r²SCAN gives K2Li14Zr3O14 in Immm a static dielectric constant of 12. r²SCAN+U and HSE06 predicts that nickelblödite (Na₂Ni(SO₄)₂·4H₂O) has a static dielectric constant of 5. r²SCAN and r²SCAN+rVV10 predicts that Sr₃TeSe₂ in P3̄m1 has a static dielectric constant of 10. r²SCAN predicts that Tl₂Ti₄O₉ in C2/m (remark: has imaginary modes) has a static dielectric constant of 38. PBEsol+U gives rhombohedral BiFeO₃ in R3c a static dielectric constant of 45. Experimentally, BiFeO3 (R3c) has a static permittivity of 53 (rhombohedrally distorted perovskite, single crystal, 300 K, millimetre-wave transmission spectroscopy). r²SCAN+U and HSE06 predicts that PdVO4 in I41md has a static dielectric constant of 31. r²SCAN+U and HSE06 gives Na3CrF6 in P21/c a static dielectric constant of 6. r²SCAN gives zircon-type ScAsO4 in I41/amd a static dielectric constant of 13. r²SCAN predicts that InVO₄ in I4₁/amd has a static dielectric constant of 20. r²SCAN and r²SCAN+rVV10 predicts that Sr₂ZnAs₂ in Cmc2₁ has a static dielectric constant of 16. r²SCAN gives AgZnGaF6 in P-31c a static dielectric constant of 6. r²SCAN and r²SCAN+rVV10 gives SrCa₂SnTe₄ in P2/m a static dielectric constant of 25.